- La-Zn-Al compound LaZnAl (Imm2): LAK theoretical band gap 0.00 eV
- Y-V-Ga compound YV2Ga2 (I4/mmm), at 15 GPa: HISS theoretical band gap 0.00 eV
- W-Ni-In compound WNi3In2 (P4/mmm), on the lattice of WNi3Mg2: WC+SOC theoretical band gap 0.00 eV
- Sc2AlF9 (P-3m1), -2.4% biaxial strain in the (0001) plane: AK13 theoretical band gap 7.00 eV
- HfAuPtZn (F-43m): HSE06 theoretical band gap 0.00 eV
- Ga5AlP2As4 (R3), +3.6% uniaxial strain along [1-100]: DD-r2SCANH theoretical band gap 1.42 eV
- barium aluminum indium oxide (Ba2AlInO5) (Fmm2): DD-RSH-CAM theoretical band gap 4.68 eV
- In2Al2N3As (Cmm2), at 3 GPa: HSE12 theoretical band gap 0.18 eV
- GeS2 (I-42d): HSE06 theoretical band gap 3.78 eV [observed: GeS2 (phase not stated): band gap 3.4 eV]
- Y4Ir2AgAuC2 (I4/mmm): vdW-DF2 theoretical band gap 0.00 eV
- hafnium tungsten titanium silicide (HfW2TiSi4) (Pm): HSE06 theoretical band gap 0.00 eV
- rock-salt ScS (Fm-3m), -1.5% uniaxial strain along [001]: M06-SX theoretical band gap 0.00 eV [observed: unstrained ScS (Fm-3m): band gap 0 eV (metallic, no gap)]
- Ca-La compound CaLa3 (P-6m2), on the lattice of CaY3: HSE06 theoretical band gap 0.00 eV
- MoSi2-type Ti2Pd (I4/mmm), -4.5% biaxial strain in the (100) plane, other dimensions held: HSE06 theoretical band gap 0.00 eV
- Ba-Mg-Ag compound BaMg2Ag2 (I4/mmm): rSCAN theoretical band gap 0.00 eV
- CuGaSeTe (I212121), +2.4% biaxial strain in the (100) plane: HSE06 theoretical band gap 1.04 eV [observed: CuGaSeTe (I-42d): band gap 1.5 eV (film, optical transmittance and reflectance)]
- Be2SbN3 (Cmc21), on the lattice of Be2PN3: evGW0@r2SCAN theoretical band gap 4.19 eV
- Ag4S3O3 (P1), +2% biaxial strain in the (100) plane: evGW0@r2SCAN (remark: doubtful) theoretical band gap 0.47 eV
- ordered W0.5Mo0.5S2 (P-6m2), +4.5% biaxial strain in the (0001) plane, other dimensions held: r2SCAN+D3(BJ) theoretical band gap 0.20 eV [observed: unstrained W0.5Mo0.5S2 (alloy, P63/mmc): band gap 1.4 eV (photoluminescence at ambient conditions)]
- K2NaH2F (Cm), +2.4% biaxial strain in the (001) plane, other dimensions held: PBEsol+D3(BJ) theoretical band gap 3.00 eV
- lanthanum vanadium oxide (LaVO4) (P2/c), on the lattice of LaTaO4: SOGGA theoretical band gap 2.09 eV [observed: LaVO4 (P21/c): optical gap 3.4 eV (roughly, from a Tauc plot that assumes an indirect gap, at room temperature, by diffuse reflectance, on a polycrystal)]
- B2 RhIn, +1.6% biaxial strain in the (110) plane: PBEsol theoretical band gap 0.00 eV
- Ba2Sr2Ti2Te3Se5 (P1): GW (G₀W₀@r2SCAN) theoretical band gap 3.00 eV
- Ni-Au-In compound NiAu3In2 (P-3m1): HSE06 theoretical band gap 0.00 eV